First-principles data

rhombohedral Sn4Ni3Ru (R3, no. 146) was studied in PBE, where its energy of formation equals -0.07 eV per atom.

vacancy-ordered double perovskite caesium hexachloroplumbate(IV) was studied in PW91, where its volume equals 34.9 Å³ per atom. Measurements on it find a volume of 31.39 Å³/atom (diffraction).

Within PET-MAD-S 1.6 (machine-learned potential), AlBN2 (P3m1) (-1% biaxial strain in the (0001) plane) is found to have a volume of 8.1 Å³ per atom.

orthorhombic W3CrC2N2 (Fmm2, no. 42) (-2.4% biaxial strain in the (001) plane) was studied in WC, where its density of states within about 0.2 eV of the Fermi level equals 0.360 states/eV per atom.

tetragonal NbSi4C5 (I-4m2, no. 119) was studied in revTPSS, where its computed band gap equals 0.00 eV.

monoclinic HgPBr (Cm, no. 8) was studied in PBE+D4, where its density of states within about 0.2 eV of the Fermi level equals 0.119 states/eV per atom.

tetragonal Zr2SrBaO6 (P4/mmm, no. 123) (-2.4% biaxial strain in the (110) plane, other dimensions held) was studied in PBE (remark: doubtful), where its energy relative to the unstrained cell equals 21.35 meV/atom.

Within GFN1-xTB (tight binding), cubic elemental ruthenium (Fm-3m, no. 225) is found to have a volume of 14.1 Å³ per atom. When Ru (P63/mmc) is measured, the volume is 13.55 Å³/atom (diffraction).

rhombohedral ScIn3O6 (R-3, no. 148) (R-3 order with 12% unlike pairs) was studied in PBE (remark: doubtful: it includes the strain energy of another functional's geometry), where its energy of formation equals -1.97 eV per atom.

Within PBE, a two-dimensional crystal of vanadium(IV) selenide is found to have a net moment of 0.33 μB per atom.

Within LDA, MgGeO3 (I4/mcm) is found to have a computed band gap of 1.96 eV. Experiment gives MgGeO3 (Pbca) an optical gap of 5.68 eV (polycrystal, 295 K, diffuse reflectance).

monoclinic YGaIn2N4 (Pm, no. 6) (at 3 GPa) was studied in LDA, where its mean electron mass equals 0.12 electron masses.

Within PBEsol, tetragonal Ga3Ta (I4/mmm, no. 139) (remark: without LO-TO splitting) is found to have a top optical phonon of 233 cm⁻¹.

orthorhombic MoW2O9 (Cmmm, no. 65) (-4.5% biaxial strain in the (010) plane) was studied in PBEsol, where its lattice constant a equals 7.074 Å, its lattice constant b equals 12.99 Å, its lattice constant c equals 3.631 Å, its density equals 6.046 g/cm³, its mean distance to the nearest neighbour equals 1.849 Å and its shortest distance from O to its first shell of neighbours equals 1.816 Å.

monoclinic SnC2O6 (C2, no. 5) was studied in PBEsol, where its density equals 4.456 g/cm³, its mean distance to the nearest neighbour equals 1.446 Å, its lattice constant a equals 8.640 Å, its lattice constant b equals 4.081 Å, its lattice constant c equals 5.048 Å and its β of the conventional cell equals 91.24 °.

Within PET-MAD-S 1.6 (machine-learned potential), tetragonal ZnMgNa2As2 (P-4m2, no. 115) (-1% biaxial strain in the (001) plane) is found to have a volume of 20.9 Å³ per atom.

Hf2TiGeO8 (P2) was studied in PBEsol (remark: doubtful), where its hole mass (harmonic mean over directions) equals 2.336 m_e.

ZrTiV4Si12 (P2) (+0.75% shear strain between [100] and [010]) was studied in r2SCAN, where its mean distance to the nearest neighbour equals 2.494 Å, its shortest distance from V to its first shell of neighbours equals 2.469 Å and its longest distance from V to its first shell of neighbours equals 2.768 Å.

rhombohedral In4Ni3Pt (R3, no. 146) was studied in LDA (VWN), where its density of states within about 0.2 eV of the Fermi level equals 0.418 states/eV per atom.

trigonal zinc silicon nitride (P3m1, no. 156) (-1% uniaxial strain along [0001]) was studied in WC, where its energy relative to the unstrained cell equals 1.311 meV/atom and its uniaxial stress, positive in tension equals -3.702 GPa.

rhombohedral Nb4TaN5 (R-3m, no. 166) (at 12 GPa) was studied in PBE, where its lattice constant a equals 3.095 Å, its lattice constant c equals 37.68 Å, its density equals 9.927 g/cm³, its mean distance to the nearest neighbour equals 2.177 Å, its shortest distance from Ta to its first shell of neighbours equals 2.165 Å and its longest distance from Ta to its first shell of neighbours equals 2.165 Å.

rhombohedral AlInSe3 (R-3, no. 148) (on the lattice of InAlS3) was studied in SCAN, where its computed smallest direct gap equals 2.108 eV.

Within PBEsol, orthorhombic CoFe2Mn (Cmmm, no. 65) is found to have a lattice constant a of 2.763 Å, a lattice constant b of 3.950 Å, a lattice constant c of 7.932 Å, a density of 8.654 g/cm³, a mean distance to the nearest neighbour of 2.410 Å and a shortest distance from Fe to its first shell of neighbours of 2.410 Å.

Within AM05+SOC, simple cubic Bi (Pm-3m) (remark: doubtful) is found to have a mean Fermi velocity of 13.28 10⁵ m/s.